Computed values

According to vdW-DF-cx, hexagonal boron nitride [P-6m2] (+1% uniaxial strain parallel to [0001]) has a calculated smallest valence-to-conduction band gap at the same k-point of 4.223 eV. In experiments on BN (hexagonal (layered), P63/mmc), the smallest direct gap is 6.42 eV (film, 300 K, photocurrent excitation spectroscopy).

According to HSE, NaSrGaF6 [P312] has a cell length a of 5.492 Å, a cell parameter along the c axis of 5.080 Å and a density ρ of 3.684 g/cc.

According to HSE, monoclinic AlHg2AgSe2S2 [Cm] has a CBM effective mass of 0.15 mₑ.

At the HSE level, rhombohedral ordered Mg0.2Cd0.8Se [R3m] (remark: without LO-TO splitting) shows a highest Γ-point phonon frequency of 300 cm⁻¹.

At the SevenNet-0+D3(BJ) (machine-learned potential) level, trigonal TiAs2O6F2 [P-3] shows an average volume per atom of 14 Å3/atom.

According to GGA-PBEsol, trigonal lanthanum oxytelluride [P-3m1] has a lowest zone-centre optic mode frequency (negative when imaginary) of 101.3 cm⁻¹.

At the GGA-PBEsol level, tetragonal Zn2CuPd3 [P4/mmm] (remark: without LO-TO splitting) shows a highest Γ-point phonon frequency of 217 cm⁻¹.

According to r2SCAN+SOC, orthorhombic V3HfC2N2 [Pmmm] has an average volume per atom of 10 Å3/atom.